First-principles data

Calculations on YAl₃N₄ in #215 with HSE06@PBE yield a calculated minimum direct band gap of 4.391 eV.

Calculations on MgGeN2 in R-3m with r²SCAN yield a calculated minimum direct band gap of 3.469 eV. Experiment gives MgGeN2 (Pna21) a band gap of 4.28 eV (film, optical transmittance).

Calculations on sinoite (disilicon dinitride oxide) with r²SCAN yield a calculated minimum direct band gap of 5.445 eV.

Calculations on Ca₂BiCl in #156 with WC yield a calculated minimum direct band gap of 1.013 eV.